compound  symmetry  method  result  measured
Hg₃Cd₄Te₆I₂  Cm, No. 8  r²SCAN+rVV10  theoretical minimum vertical gap between the valence and conduction bands 1.00 eV  -
aluminum oxide iodide  Pca2₁, No. 29  hybrid DFT (HSE06)  theoretical minimum vertical gap between the valence and conduction bands 2.80 eV  -
MnFeHfN₃  Pmn2₁, No. 31  DFT (r2SCAN)  theoretical minimum vertical gap between the valence and conduction bands 0.76 eV  -
Li₃NiMnAlMo₂O₈  C222, No. 21  r²SCAN+U  theoretical minimum vertical gap between the valence and conduction bands 2.48 eV  -
NaAgAl₂S₄  Pc, No. 7  r²SCANh  theoretical minimum vertical gap between the valence and conduction bands 4.00 eV; theoretical energy gap including spin-orbit interaction 3.66 eV; calculated density 2.93 g/cm^3; E_hull (compound itself excluded from the hull) 11 meV atom⁻¹  -
Hg₃As₄O₁₂Cl₂  R3̄, No. 148  hybrid DFT (HSE06)  theoretical minimum vertical gap between the valence and conduction bands 2.31 eV  -
Cd₃Te₂Se  Imm2, No. 44  hybrid DFT (HSE06)  theoretical minimum vertical gap between the valence and conduction bands 1.41 eV; theoretical energy gap including spin-orbit interaction 1.18 eV  -
magnesium telluride  P6₄22, No. 181  r²SCAN+rVV10  theoretical minimum vertical gap between the valence and conduction bands 2.44 eV  MgTe (F-43m): band gap 3.6 eV
Mn₂WO₅  P1̄, No. 2  r²SCAN+U  theoretical minimum vertical gap between the valence and conduction bands 2.56 eV  -
GaTi2TaO8  P2/c  r²SCANh  theoretical minimum vertical gap between the valence and conduction bands 4.59 eV; theoretical energy gap including spin-orbit interaction 4.44 eV; calculated density 6.33 g/cm^3; E_hull (compound itself excluded from the hull) 10 meV atom⁻¹  -
Y₂ZrN₂S₂  Cmce, No. 64  r²SCAN+rVV10  theoretical minimum vertical gap between the valence and conduction bands 1.51 eV  -
Li₄NbO₅  P1, No. 1  hybrid DFT (HSE06)  theoretical minimum vertical gap between the valence and conduction bands 4.48 eV  -
Au₂SeS₄  P2₁/m, No. 11  hybrid DFT (HSE06)  theoretical minimum vertical gap between the valence and conduction bands 1.49 eV; theoretical energy gap including spin-orbit interaction 1.15 eV  -
La3NiInS7  P63  hybrid DFT (HSE06)  theoretical minimum vertical gap between the valence and conduction bands 2.13 eV  -
digallium trisulfide  Cmc2₁, No. 36  r²SCAN+rVV10  theoretical minimum vertical gap between the valence and conduction bands 2.73 eV  Ga2S3 (α, monoclinic, Cc): optical gap 3.44 eV
SrTiO₂(TeO₃)  P1̄, No. 2  DFT (r2SCAN)  theoretical minimum vertical gap between the valence and conduction bands 3.21 eV  -
vanadium(V) oxide arsenate  P1, No. 1  DFT (r2SCAN)  theoretical minimum vertical gap between the valence and conduction bands 1.94 eV  -
Ba₃IrO₅  Immm, No. 71  DFT (r2SCAN)  theoretical minimum vertical gap between the valence and conduction bands 0.28 eV  -
K₂NiC₂₅N(PF₆)F₄  P1, No. 1  hybrid DFT (HSE06)  theoretical minimum vertical gap between the valence and conduction bands 0.32 eV  -
CuInSiSe₄  I4̄, No. 82  hybrid DFT (HSE06)  theoretical minimum vertical gap between the valence and conduction bands 2.15 eV  -
FeScTaO₅  P2₁/c, No. 14  r²SCAN+U  theoretical minimum vertical gap between the valence and conduction bands 2.91 eV  -
NiSc₂O₅  P2₁/m, No. 11  r²SCAN+U  theoretical minimum vertical gap between the valence and conduction bands 0.48 eV  -
YNiO(PO₄)  P1̄, No. 2  r²SCAN+U+rVV10  theoretical minimum vertical gap between the valence and conduction bands 3.14 eV  -
PbSnO4  P2/c  DFT (r2SCAN)  theoretical minimum vertical gap between the valence and conduction bands 0.46 eV  -
LuB₃O₆  Ibam, No. 72  hybrid DFT (HSE06)  theoretical minimum vertical gap between the valence and conduction bands 7.21 eV  -
SrIrO₄  Pbcm, No. 57  hybrid DFT (HSE06)  theoretical minimum vertical gap between the valence and conduction bands 1.20 eV  -
Cu₃SnO₅  P2₁2₁2₁, No. 19  r²SCAN+U  theoretical minimum vertical gap between the valence and conduction bands 1.43 eV  -
Cs₃RbPb₂SnSi  Cc, No. 9  hybrid DFT (HSE06)  theoretical minimum vertical gap between the valence and conduction bands 1.29 eV  -
rutile-type nickelous fluoride  -  r²SCAN+U  theoretical minimum vertical gap between the valence and conduction bands 4.77 eV  band gap 9.0 eV
TiMoO4F2  Pm  hybrid DFT (HSE06)  theoretical minimum vertical gap between the valence and conduction bands 4.10 eV  -
MgScZrN₃  C2/m, No. 12  hybrid DFT (HSE06)  theoretical minimum vertical gap between the valence and conduction bands 2.24 eV; theoretical energy gap including spin-orbit interaction 1.56 eV  -
MoSeF7  P-1  r²SCAN+U+rVV10  theoretical minimum vertical gap between the valence and conduction bands 3.93 eV  -